Simulation summary

r2SCAN+D3(BJ)-ATM run on Sc2InGaO6 (R3, No. 146) finished: theoretical electronic band gap = 4.45 eV
LDA run on Zr2Si3C2Ge3 (R3m, No. 160) finished: theoretical electronic band gap = 0.00 eV
r2SCAN run on MoP (P63/mmc), +3% biaxial strain in the (10-10) plane finished: theoretical electronic band gap = 0.00 eV; vs experiment: unstrained MoP (P-6m2): band gap = 0 eV (a metal, no gap)
PBE run on Mg2Cd4ZnS7 (R-3m), +1% biaxial strain in the (0001) plane finished: theoretical electronic band gap = 0.50 eV
HSE03 run on Mg2CdZn3O6 (P3m1), +1.2% biaxial strain in the (11-20) plane finished: theoretical electronic band gap = 2.63 eV
PBE run on Cd5Se2Te3 (R-3m, No. 166) finished: theoretical electronic band gap = 0.00 eV; vs experiment: CdSe0.4Te0.6 (alloy): band gap = 1.32 eV (minimum of gap versus composition)
LDA run on AuSbS2 (P3m1, No. 156) finished: theoretical electronic band gap = 0.00 eV
PBEsol run on NaAgCl2 (P4/mmm) finished: theoretical electronic band gap = 1.15 eV